- ClSSc in Pmmn, 2D sheet, 2 layers thick: rev-vdW-DF2 theoretical smallest valence-to-conduction band gap at the same k-point 1.986 eV
- double perovskite Ba$_2$FeO$_6$W in Fm$\bar{3}$m: r²SCAN lattice parameter a 8.101 angstrom [experiment: a = 8.135 Å (diffraction)]
- HfGaF5 in C2/c: HSE06 theoretical max. energy gap near E$_F$ 5.144 eV, theoretical occupied-unoccupied gap 5.144 eV
- AlCoIrPt (110) in P4mm, 5.9 Å slab: HSE06 D(E) averaged from about 0.2 eV below to about 0.2 eV above E$_F$ 0.278 states/eV per atom, electron spin polarization in an energy window around E$_F$ -3.27 %, maximum local spin moment 2.539 μB
- In$_6$Rh$_5$ (001) in Immm, 13.6 Å slab: GGA-PBEsol D(E) averaged from about 0.2 eV below to about 0.2 eV above E$_F$ 0.444 states/eV per atom
- BiIO$_3$Te in P2$_1$/c: LDA (remark: doubtful: it includes the strain energy of another functional's geometry) heat of formation -1.3 eV/atom
- MnN$_3$Sr$_3$ in Cmcm, platinum on the manganese site (PtMn), 1 out of 4: r2SCAN+rVV10 energy of substitution 2.3 eV
- ZrZn3 in P63/mmc, (0001) surface, 10.8 Å film: r2SCAN+SOC surface energy γ 1.6 J/m^2
- CuLuO$_2$ (11$\bar{2}$0) in R$\bar{3}$m, 3.4 Å slab: HSE06 surface energy γ 0.8 J/m^2
- chromium oxide trifluoride in P4$_1$: LDA maximum local spin moment 0.949 μB
- Al$_5$CoCu$_3$ in I$\bar{4}$m2: GGA-PBEsol (remark: without LO-TO splitting) highest Γ-point phonon frequency 361 cm⁻¹
- HfInPt$_4$ in P2$_1$/m, neutral indium on the hafnium site (InHf), relative to the pure elements, supercell of 24 atoms: r2SCAN+SOC (remark: doubtful: it includes the strain energy of another functional's geometry) formation energy 2.6 eV
- Al$_3$NiPdPtZr$_3$ in P$\bar{6}$: r²SCAN (remark: doubtful: the cell and its end members may not have kept one structure) excess enthalpy over a mechanical mixture of P$\bar{6}$2m Zr$_3$Pt$_2$NiAl$_3$ and P$\bar{6}$2m Zr$_3$Pd$_2$NiAl$_3$ -1.154 meV/atom
- CoFeLa$_2$O$_6$ (11$\bar{2}$0) in R$\bar{3}$, 8.2 Å slab: GGA-PBEsol magnetization M 0.5 Bohr magnetons per atom
- MgRuIrSn in F-43m, (110) surface, 6.7 Å film: PET-OMat-S (machine-learned potential) surface energy γ 1.6 J/m^2
- Au$_2$GaSn$_2$ (110) in Cmc2$_1$, 8.1 Å slab: r²SCAN surface energy γ 0.6 J/m^2
- AuBaGa$_2$ (001) in Cmcm, 10.8 Å slab: r²SCAN D(E) averaged from about 0.2 eV below to about 0.2 eV above E$_F$ 0.532 states/eV per atom
- In$_2$Mg$_5$Zn in C2/m, cadmium on the indium site (CdIn), 1 out of 8: GGA-PBEsol energy of substitution 0.0 eV
- Br$_6$Ca$_2$Hg in C2/m, neutral mercury interstitial ($\mathrm{Hg_{i}}$), relative to the pure elements, supercell of 27 atoms: LDA (remark: doubtful: it includes the strain energy of another functional's geometry) formation energy 0.6 eV
- Ge$_2$PdZr$_2$ in C2/m: GGA-PBEsol D(E) averaged from about 0.4 eV below to about 0.4 eV above E$_F$ 0.488 states/eV per atom
- manganese aluminum in Pm$\bar{3}$m, arsenic on the aluminum site (AsAl), 1 out of 16: HSE06 D(E) averaged from about 0.4 eV below to about 0.4 eV above E$_F$ 0.354 states/eV per atom, electron spin polarization in an energy window around E$_F$ -47.34 %, maximum local spin moment 3.796 μB
- AlAuTa$_2$ in I4/mmm: r²SCAN D(E) averaged from about 0.2 eV below to about 0.2 eV above E$_F$ 0.500 states/eV per atom, avg. Fermi velocity v$_F$ 5.172 10⁵ m/s
- Ca$_2$LaO$_6$Sb (001) in P2$_1$/c, 8.2 Å slab: GGA-PBEsol (remark: doubtful: the cells may differ in a second way, such as a distortion that only some of them made, so their differences needn't come from the stated change) valence band maximum below the vacuum level 4.8 eV
- NbO$_8$Ti$_2$V in Imm2: LDA (remark: doubtful: it includes the strain energy of another functional's geometry) heat of formation -3.2 eV/atom